DFT results

Within DFT-PBEsol, calcite-type GaBO3 [R-3c] is found to have a formation energy per atom of -2.23 eV/atom. Y<sub>3</sub>TaN<sub>4</sub> [Cmmm] was studied in PET-OMAD-S (machine-learned potential), where its bulk modulus equals 198 GPa. Within evGW@r2SCAN, B2 CaTe is found to have a theoretical smallest valence-to-conduction band gap at the same k-point of 1.256 eV. Within DFT-r2SCAN, PbSe [P6<sub>3</sub>/mmc] (remark: without LO-TO splitting) is found to have a top zone-centre optical mode of 147 1/cm. Within DFT-PBEsol, RuPdSi [F-43m] is found to have a bulk modulus of 215 GPa. Within DFT-HSE06, TaTiGe [P-62m] (remark: doubtful: the average over energy may be far from the value at the Fermi level itself, and can even change the other way) is found to have a DOS near E<sub>F</sub> (about ±0.2 eV) of 0.438 states/eV per atom. HfNbMo<sub>2</sub>N<sub>4</sub> [P3m1] was studied in DFT-PBEsol, where its lowest ω<sub>opt</sub>(Γ) (< 0 if imaginary) equals 78.42 1/cm. Hf<sub>2</sub>SnSSe<sub>5</sub> [P3m1] was studied in rVV10, where its elastic stiffness coefficient c<sub>13</sub> equals 12.14 GPa, its elastic stiffness coefficient c<sub>33</sub> equals 39.38 GPa, its elastic stiffness coefficient c<sub>44</sub> equals 8.53 GPa and its ν (Hill average) equals 0.257. Within HISS, BaMg<sub>2</sub>SeS<sub>2</sub> [Immm] is found to have a theoretical smallest valence-to-conduction band gap at the same k-point of 3.147 eV. Within DFT-PBEsol, MoNi<sub>2</sub>Zn [P4/mmm] is found to have a Debye temperature from elastic wave velocities of 464.1 K. CsNaCd<sub>2</sub>As<sub>2</sub> [P-3m1] was studied in DFT-PBEsol, where its formation energy per atom equals -0.35 eV/atom. CaLa2GeN [P4/mmm] (on the lattice of CaLa2SnN) was studied in PET-MAD-S 1.6 (machine-learned potential) (remark: without LO-TO splitting), where its top zone-centre optical mode equals 288 1/cm. NaAg<sub>2</sub>TlCl<sub>6</sub> [R3] was studied in PET-OMat-S (machine-learned potential), where its modulus of rigidity (Hill average) equals 4.87 GPa, its Young's modulus (Voigt–Reuss–Hill average) equals 13.79 GPa, its elastic stiffness coefficient c<sub>11</sub> equals 35.78 GPa, its elastic stiffness coefficient c<sub>12</sub> equals 26.85 GPa, its elastic stiffness coefficient c<sub>13</sub> equals 20.89 GPa and its elastic stiffness coefficient c<sub>33</sub> equals 35.98 GPa. Within MS-PBEl, TaZrCrMo3 [R3m] (on the lattice of HfZrCrMo3) (remark: doubtful: the average over energy may be far from the value at the Fermi level itself, and can even change the other way) is found to have a DOS near E<sub>F</sub> (about ±0.2 eV) of 0.614 states/eV per atom. ScZn<sub>2</sub>Ga [P4/mmm] was studied in DFT-r2SCAN, where its DOS near E<sub>F</sub> (about ±0.2 eV) equals 0.520 states/eV per atom, its average Fermi velocity equals 6.321 10⁵ m/s, its free-carrier plasma energy averaged over all directions equals 6.374 eV, its ab-plane unscreened plasma frequency equals 6.313 eV, its c-axis Drude plasma frequency equals 6.493 eV and its bulk resistivity × MFP, directional mean equals 9.094 10⁻¹⁶ Ω m². Within DFT-r2SCAN, V<sub>2</sub>MoO<sub>8</sub> [Cmm2] (uniaxial strain ε = +2% along [100]) is found to have an average volume per atom of 13.2 Å3/atom. Experimentally, unstrained V2MoO8 (Cmm2) has a volume of 13.18 Å³/atom (diffraction). LiAl<sub>2</sub>S<sub>3</sub>I [Cm] was studied in DFT-HSE06, where its theoretical smallest valence-to-conduction band gap at the same k-point equals 3.164 eV. Within DFT-r2SCAN, ZrNbSn [I4/mmm] (+3% (110) biaxial strain, out-of-plane dimension fixed) is found to have an average nearest-neighbour interatomic distance of 2.905 Å, a d<sub>min</sub>(Sn–first shell) of 2.927 Å and a longest Sn bond length in the first coordination shell of 3.061 Å. Within HSE12, Ti<sub>2</sub>ZrS<sub>4</sub>Se<sub>2</sub> [P3m1] is found to have a theoretical smallest valence-to-conduction band gap at the same k-point of 0.929 eV. Within AM05, VTiCN [P2/m] is found to have a theoretical band gap of 0.00 eV. Within BEEF-vdW, ordered PtSe<sub>0.75</sub>S<sub>1.25</sub> [Pm] (remark: doubtful: it relaxed to a cell whose proportions differ from the given one's by over 8%) is found to have an average electron effective mass of 0.38 m_0. Ca<sub>2</sub>AlVO<sub>6</sub> [Fm-3m] was studied in PET-MAD-S 1.6 (machine-learned potential), where its lowest ω<sub>opt</sub>(Γ) (< 0 if imaginary) equals -166.6 1/cm. Within SevenNet-0 (machine-learned potential), BaIrGe [P4/nmm] is found to have a formation energy per atom of -0.71 eV/atom. Within rSCAN, BaSrBi<sub>2</sub>O<sub>2</sub>Se<sub>3</sub> [Cm] (remark: doubtful: it includes the strain energy of another functional's geometry) is found to have a formation energy per atom of -1.70 eV/atom. Within DFT-r2SCAN, MgTi5 [P-6m2] (at 10 GPa) is found to have a volume change of -8.393 %. TiTaW<sub>4</sub> [Cmmm] was studied in MS-B86bl, where its DOS near E<sub>F</sub> (about ±0.2 eV) equals 0.659 states/eV per atom. Mg<sub>2</sub>Cd<sub>2</sub>HgTe<sub>5</sub> [Imm2] was studied in DFT-r2SCAN, where its cell parameter a equals 4.629 Å, its length of lattice vector b equals 23.09 Å, its lattice parameter c equals 6.490 Å, its D<sub>calc</sub> equals 5.322 g cm⁻³, its average nearest-neighbour interatomic distance equals 2.810 Å and its d<sub>min</sub>(Hg–first shell) equals 2.850 Å. Within MACE-MPA-0 (machine-learned potential), Cs<sub>2</sub>Cu<sub>2</sub>Cl<sub>2</sub>IBr [Amm2] is found to have a v<sub>t</sub> (polycrystal) of 1.298 km s⁻¹ and a Debye temperature from elastic wave velocities of 133.8 K. Within DFT-r2SCAN, Nb<sub>4</sub>Cr [I4/m] is found to have a bulk modulus of 183 GPa. BaSrIn2 [P4/mmm] was studied in PBEsol+D3(BJ), where its theoretical band gap equals 0.00 eV. K<sub>2</sub>BeGeTe<sub>4</sub> [I-4] was studied in DFT-r2SCAN (remark: without LO-TO splitting), where its top zone-centre optical mode equals 436 1/cm. Within DFT-PBEsol, epsilon-Bi<sub>2</sub>O<sub>3</sub> [Pccn] is found to have a mean high-frequency relative permittivity of 5.878 and a directionally averaged long-wavelength refractive index of 2.425. In experiments on Bi2O3 (α (bismite), P21/c), the refractive index is 2.42 (at 589 nm).